DFT results

We ran MACE-MPA-0 (machine-learned potential) on tetragonal ordered Mg0.25Zn0.75O (P-4m2, no. 115) and found that its average volume per atom is 12 A^3/atom.
We ran DFT-r2SCAN on tetragonal AcBaO2Br (I4mm, no. 107) and found that its average volume per atom is 25 A^3/atom.
When tetragonal NbRb2SeCl5 (I4mm, no. 107) (at 2 GPa) is calculated with r2SCAN+D3(BJ), the average volume per atom is 26 A^3/atom.
When Hf3TiC2Ge2 (P3m1) is calculated with PET-OMat-S (machine-learned potential), the average volume per atom is 15 A^3/atom.
When Ni2AgZn (Fm-3m) (at 16 GPa) is calculated with DFT-r2SCAN, the average volume per atom is 12 A^3/atom.
We ran rVV10 on HfMoTe4 (P2) and found that its average volume per atom is 29 A^3/atom.
We ran DFT-HSE06 on monoclinic Zn2MgSe2Te (Cm, no. 8) and found that its average volume per atom is 26 A^3/atom.
When tetragonal ordered Hf0.5Ti0.5Au (P4mm, no. 99) (at 7.5 GPa) is calculated with DFT-PBEsol, the average volume per atom is 17 A^3/atom.
When cubic Cu4AuZr (F-43m, no. 216) is calculated with DFT-r2SCAN, the average volume per atom is 14 A^3/atom.
We ran DFT-PBEsol on orthorhombic HfCd2O4 (Cmmm, no. 65) and found that its average volume per atom is 14 A^3/atom.
We ran DFT-r2SCAN on cubic Ga3InAu4Hf4 (P-43m, no. 215) (at 4 GPa) and found that its average volume per atom is 20 A^3/atom.
We ran PET-MAD-S 1.6 (machine-learned potential) on tetragonal AlIn2As2Sb (I-4m2, no. 119) (at 6 GPa) and found that its average volume per atom is 26 A^3/atom.
We ran DFT-PBEsol on B3 aluminum antimonide (-2% biaxial strain in the (111) plane) and found that its average volume per atom is 28 A^3/atom. As measured, unstrained AlSb (F-43m) has a volume of 28.86 Å³/atom (diffraction).
When ZrNbTiN3 (P-3m1) is calculated with MS-PBEl, the average volume per atom is 11 A^3/atom.
We ran DFT-HSE06 on monoclinic Ga2AlPt3Y6 (C2, no. 5) and found that its average volume per atom is 23 A^3/atom.
When L12 Ni3Ge (-1.5% biaxial strain in the (111) plane) is calculated with MS-PBEl, the average volume per atom is 11 A^3/atom.